First-principles data

Ti<sub>3</sub>NbN<sub>4</sub> [No. 221] by r²SCAN -> formation energy -1.71 eV/atom
PtGa<sub>4</sub> [No. 69] by DFT-LDA (remark: doubtful: it relaxed to a cell whose proportions differ from the given one's by over 8%) -> formation energy -0.30 eV/atom
Sn<sub>2</sub>GeS<sub>3</sub> [No. 164] by GGA-PBE -> formation energy -0.35 eV/atom
TiMoCu2 [P4mm] by GGA-PBEsol -> formation energy 0.09 eV/atom
LiSrLaHf<sub>3</sub>O<sub>9</sub> [No. 156] by GGA-PBE -> formation energy -3.25 eV/atom
WFe2B3 [Cmcm] by SevenNet-l3i5 (machine-learned potential) -> formation energy -0.38 eV/atom
PbSnCSe [No. 156] by PET-OMAD-S (machine-learned potential) (remark: doubtful: it includes the strain energy of another functional's geometry) -> formation energy 0.56 eV/atom
Ti<sub>2</sub>Fe<sub>4</sub>SnC [No. 123] by SevenNet-l3i5 (machine-learned potential) (remark: doubtful: it relaxed to a cell whose proportions differ from the given one's by over 8%) -> formation energy 0.13 eV/atom
In<sub>6</sub>N<sub>3</sub>P<sub>2</sub>As [No. 156] by TPSS (remark: doubtful: it includes the strain energy of another functional's geometry) -> formation energy 0.13 eV/atom
IrPd<sub>2</sub>NiGe<sub>2</sub> [No. 115] by r²SCAN (remark: doubtful: it includes the strain energy of another functional's geometry) -> formation energy -0.40 eV/atom
WMoTe4 [Pm] by GGA-PBE (remark: doubtful: it includes the strain energy of another functional's geometry) -> formation energy -0.09 eV/atom
YMnFe<sub>2</sub>Al<sub>9</sub> [No. 12] by GGA-PBE -> formation energy -0.37 eV/atom
Li<sub>2</sub>AlPTe [No. 123] by GGA-PBEsol -> formation energy -0.53 eV/atom
Ti2Rh [I4/mcm] by r²SCAN -> formation energy -0.48 eV/atom
PbCaVO<sub>4</sub> [No. 107] by DFT-LDA -> formation energy -2.53 eV/atom
rock-salt YAs [No. 225] by DFT-LDA -> formation energy -1.66 eV/atom; vs measured: formation enthalpy = -324 kJ/mol (298 K, thermochemical tables)